Simulation summary

r2SCAN meta-GGA predicts that intermetallic La2Cu4Zn3Ga [No. 115] has a formation energy of -0.30 eV/atom. r2SCAN meta-GGA predicts that LiAmCl4 [I41/a] has a formation energy of -2.25 eV/atom. r2SCAN+rVV10 gives Rb2YbCuCl6 (rubidium ytterbium copper chloride) [No. 225] a formation energy of -2.08 eV/atom. r2SCAN+U gives PbMn2SnO8 (lead manganese tin oxide) [No. 65] a formation energy of -1.60 eV/atom. r2SCAN meta-GGA gives intermetallic Hf3Zr3MnSn2 [No. 189] a formation energy of -0.38 eV/atom. r2SCAN meta-GGA predicts that LaNpN3 (lanthanum neptunium nitride) [No. 74] has a formation energy of -1.55 eV/atom. r2SCAN meta-GGA gives intermetallic Y4MgAg2Zn [No. 166] a formation energy of -0.27 eV/atom. r2SCAN+U gives NaTiO2 (sodium titanium oxide) [No. 12] a formation energy of -2.73 eV/atom. r2SCAN meta-GGA predicts that Cu9Ga2Ge [P4/mmm] has a formation energy of -0.05 eV/atom. r2SCAN+rVV10 gives Rb3Pr3P4S16 [No. 2] a formation energy of -1.27 eV/atom. r2SCAN meta-GGA gives Fe6Al2B [P-62m] a formation energy of -0.17 eV/atom. r2SCAN meta-GGA predicts that TaNi2Cu [I4/mmm] has a formation energy of -0.19 eV/atom. r2SCAN+U predicts that CuCoAlO4 [P41] has a formation energy of -1.85 eV/atom. r2SCAN meta-GGA predicts that EuPt2Si2 (europium platinum silicide) [No. 139] has a formation energy of -1.00 eV/atom. r2SCAN+rVV10 predicts that ZrF [R-3m] has a formation energy of -2.49 eV/atom. r2SCAN+rVV10 predicts that KAgPo [No. 129] has a formation energy of -0.58 eV/atom. r2SCAN meta-GGA predicts that intermetallic HfV2 [No. 194] has a formation energy of 0.02 eV/atom. r2SCAN+rVV10 predicts that C13H20Br2N4Ni [P-1] has a formation energy of -0.14 eV/atom. r2SCAN+U+rVV10 gives Fe2AlCl8 (iron aluminum chloride) [No. 12] a formation energy of -1.23 eV/atom. r2SCAN meta-GGA gives V2Mn2Co2GeSi [No. 115] a formation energy of -0.28 eV/atom. r2SCAN+rVV10 predicts that SnH6C2OSF2 [P-1] has a formation energy of -0.80 eV/atom. r2SCAN+rVV10 gives SrTeCl6 [No. 148] a formation energy of -1.53 eV/atom. r2SCAN meta-GGA predicts that Li4CdZnSn2 [P-4m2] has a formation energy of -0.36 eV/atom. r2SCAN+rVV10 predicts that Cs2Cr2USe6 [C2/m] has a formation energy of -1.25 eV/atom. r2SCAN+rVV10 gives CaGa2I8 [C2/m] a formation energy of -0.89 eV/atom. r2SCAN meta-GGA gives intermetallic Pt2Ag3Au3 [No. 47] a formation energy of -0.03 eV/atom. r2SCAN+rVV10 gives bismuth tellurium iodide [No. 186] a formation energy of -0.41 eV/atom. Experimentally, BiTeI (P3m1) has a formation enthalpy of -82.58 kJ/mol (298 K, EMF data of Aliev and Babanly 2008). r2SCAN meta-GGA predicts that intermetallic TiFe6Al [No. 123] has a formation energy of -0.11 eV/atom. r2SCAN+rVV10 gives C10H10Cl4OTi2 [No. 14] a formation energy of -0.59 eV/atom. r2SCAN meta-GGA gives V4MoMn [P-3m1] a formation energy of -0.10 eV/atom. r2SCAN+U gives PbCu4(AsO4)3 [P-1] a formation energy of -1.24 eV/atom. r2SCAN+U gives CoCr2TiO6 (cobalt chromium titanium oxide) [No. 146] a formation energy of -2.42 eV/atom.